Computed values

Y4Sn2N (I4/mmm) was studied in optB86b-vdW, where its calculated energy band gap equals 0.00 eV.
Within hybrid DFT (HSE06), tetragonal ordered Cd$_{0.5}$Zn$_{0.5}$Te (I$\bar{4}$2d) is found to have a calculated energy band gap of 1.82 eV.
trigonal BGa$_2$As$_2$Sb (P3m1) was studied in PBEsol0, where its calculated energy band gap equals 2.01 eV.
trigonal HfZrSe$_2$Te$_2$ (P$\bar{3}$m1) was studied in HSE12, where its calculated energy band gap equals 0.00 eV.
zincblende ZnS (F$\bar{4}$3m) (+2.25% shear, axes [110] and [001]) was studied in DFT-PBEsol, where its calculated energy band gap equals 2.02 eV. When unstrained ZnS (cubic, F-43m) is measured, the band gap is 3.68 eV (298 K).
rhombohedral Ti$_2$ZnGa$_3$ (R$\bar{3}$m) was studied in PBEsol+DMFT, where its calculated energy band gap equals 0.00 eV.
Within hybrid DFT (HSE06), trigonal ScGa$_4$AlN$_6$ (P3m1) is found to have a calculated energy band gap of 3.52 eV.
Within hybrid DFT (HSE06), rhombohedral RbGaC$_2$O$_6$ (R$\bar{3}$) (at the lattice parameters of RbAlC$_2$O$_6$) is found to have a calculated energy band gap of 5.96 eV.
tetragonal Ti$_4$Cu$_3$Hg (I4/mmm) was studied in DFT (r2SCAN), where its calculated energy band gap equals 0.00 eV.
orthorhombic Ir$_5$Al$_3$ (Cmmm) (at the lattice parameters of Pt$_5$Al$_3$) was studied in vdW-DF-cx, where its calculated energy band gap equals 0.00 eV.
Within hybrid DFT (HSE06), B2 RuAl (Pm$\bar{3}$m) (+4.5% shear, axes [001] and [110]) is found to have a calculated energy band gap of 0.00 eV. As measured, unstrained RuAl (Pm-3m) has a band gap of 0 eV (metallic, no gap).
Within DD-r2SCANH, tetragonal Cs$_2$ZnGeTe$_4$ (I$\bar{4}$2m) (at the lattice parameters of Cs$_2$ZnSnTe$_4$) is found to have a calculated energy band gap of 1.99 eV.